First-principles data

According to HSE12s, a chromium-on-magnesium substitution (Cr_Mg) (4-fold site) in Mg3BN3 [P63/mmc] (1 in every 18 substituted) has a calculated widest gap near the Fermi level of 2.259 eV, a calculated gap between filled and empty levels of 2.259 eV, a net spin moment of the cell of 4 μB and a largest spin moment on one atom of 3.221 μB.

At the r2SCAN+rVV10 level, a manganese-on-germanium substitution (Mn_Ge) (site 1 of 2) in GeS2 [Fdd2] (1 in every 12 substituted) shows a calculated widest gap near the Fermi level of 0.731 eV and a calculated gap between filled and empty levels of 0.731 eV. Measurements on undoped GeS2 (amorphous, glass) find an optical gap of 3.2 eV (approximate).

At the hybrid DFT (HSE06) level, a neutral Sc vacancy in a sheet of Sc2CF2 (35-atom cell) shows a calculated widest gap near the Fermi level of 1.036 eV, a calculated gap between filled and empty levels of 0.000 eV and a largest spin moment on one atom of 0.214 μB.

At the r2SCAN+D3(BJ)-ATM level, a neutral scandium vacancy (V_Sc) in ZrAgScSe4 [Imma] (simulation box of 28 atoms) shows a calculated widest gap near the Fermi level of 0.585 eV and a calculated gap between filled and empty levels of 0.000 eV.

According to r2SCAN+D3(BJ), a phosphorus-on-sulfur substitution (P_S) (6-fold site) in Au2KRbS2 [Amm2] (1 in every 8 substituted) has a calculated widest gap near the Fermi level of 1.397 eV and a calculated gap between filled and empty levels of 0.635 eV.

According to DFT (LDA), neutral iodine on the lead site (I_Pb) (site 2 of 3) in Pb3TeO4I2 [C2] (simulation box of 30 atoms) (remark: doubtful: the moment doesn't fit the electron count, so bands are partly filled on this k-mesh) has a calculated widest gap near the Fermi level of 1.113 eV and a calculated gap between filled and empty levels of 0.000 eV.

At the r2SCAN+D3(BJ)-ATM level, a sulfur-on-chlorine substitution (S_Cl) in AuRb4I2Cl [P2/m] (1 in every 4 substituted) shows a calculated widest gap near the Fermi level of 2.701 eV and a calculated gap between filled and empty levels of 0.974 eV.

At the hybrid DFT (HSE06) level, a tungsten-on-indium substitution (W_In) in tetragonal InAgS2 (1 in every 8 substituted) (remark: doubtful: the moment doesn't fit the electron count, so bands are partly filled on this k-mesh) shows a calculated widest gap near the Fermi level of 0.832 eV, a calculated gap between filled and empty levels of 0.000 eV, a net spin moment of the cell of 1.25 μB and a largest spin moment on one atom of 0.873 μB. Measurements on undoped InAgS2 (chalcopyrite, I-42d) find a band gap of 1.87 eV (direct).

According to DD-RSH-CAM, KHO [P21/c] (remark: doubtful: the cells may differ in a second way, such as a distortion that only some of them made, so their differences needn't come from the stated change) has a calculated widest gap near the Fermi level of 8.507 eV and a calculated gap between filled and empty levels of 8.507 eV.

At the DD-PBE0 level, a vanadium-on-bismuth substitution in eulytite (Bi4Si3O12) (1 in every 8 substituted) (remark: doubtful) shows a calculated widest gap near the Fermi level of 4.086 eV. Experimentally, undoped Bi4Si3O12 (I-43d) has an optical gap of 4.35 eV (single crystal, transmission cut-off wavelength).

According to DFT-PBEsol, YC3O6H3 [R3m] has a calculated widest gap near the Fermi level of 3.859 eV and a calculated gap between filled and empty levels of 3.859 eV.

At the hybrid DFT (HSE06) level, a titanium-on-indium substitution (Ti_In) in InCd2AgS4 [I-42m] (1 in every 5 substituted) (remark: doubtful) shows a calculated widest gap near the Fermi level of 1.294 eV.